Computed values

Calculations on C5H5N5O2 (P-1) with r²SCAN+rVV10 yield a volume per atom of 10 Å³/atom. In experiments on it, the volume is 10.46 Å³/atom (295 K, diffraction). With r2SCAN, we obtain for BaSr3Zn3 (R-3m) a volume per atom of 40 Å³/atom. With r2SCAN, we obtain for LiSrAl3N4 (strontium lithium aluminum nitride) (P-1) a volume per atom of 11 Å³/atom. With r²SCAN+U, we obtain for KUSiO5 (C2/c) a volume per atom of 15 Å³/atom. Calculations on Mn3Ti3Te2O16 (Cm) with r²SCAN+U yield a volume per atom of 12 Å³/atom. Calculations on RbAg2Br2Cl (P21/m) with r²SCAN+rVV10 yield a volume per atom of 29 Å³/atom. With r²SCAN+rVV10, we obtain for MgCdSe2 (P3m1) a volume per atom of 25 Å³/atom. Calculations on Ba2AgZn3Sn4 (P-4m2) with r2SCAN yield a volume per atom of 26 Å³/atom. Calculations on Rb3VF6 (P-1) with r²SCAN+U yield a volume per atom of 19 Å³/atom. With r²SCAN+rVV10, we obtain for Hg2BrF (Cm) a volume per atom of 26 Å³/atom. Calculations on C16H12ClNO3 (P-1) with r²SCAN+rVV10 yield a volume per atom of 10 Å³/atom. Calculations on Y2Pt4AgAl3 (P-4m2) with r2SCAN yield a volume per atom of 19 Å³/atom. With r2SCAN, we obtain for Sc3CuZn3 (Imm2) a volume per atom of 18 Å³/atom. With r2SCAN, we obtain for CoNi3 (R-3m) a volume per atom of 11 Å³/atom. Calculations on KZnMoF6 (Imma) with r²SCAN+U yield a volume per atom of 17 Å³/atom. Calculations on Nd3Os4Ge13 (Pm-3n) with r2SCAN yield a volume per atom of 19 Å³/atom. Calculations on Y2Ni3P4 (P-4m2) with r2SCAN yield a volume per atom of 15 Å³/atom. Calculations on Ca2RuAl3 (P63/mmc) with r2SCAN yield a volume per atom of 20 Å³/atom. With r²SCAN+rVV10, we obtain for C4H7AgN2O3 (C2221) a volume per atom of 9 Å³/atom. Experimentally, it has a volume of 9.43 Å³/atom (296 K, diffraction). Calculations on NbS2 (niobium(IV) sulfide) (Cmcm) with r²SCAN+rVV10 yield a volume per atom of 20 Å³/atom. With r2SCAN, we obtain for CeZnSn (P63/mmc) a volume per atom of 26 Å³/atom. Calculations on AcCuIrO5 (P-1) with r2SCAN yield a volume per atom of 13 Å³/atom. With r2SCAN, we obtain for Ca3AuAl3Si2 (P-62m) a volume per atom of 20 Å³/atom. With r²SCAN+rVV10, we obtain for Rb2LiDyCl6 (P21/c) a volume per atom of 27 Å³/atom.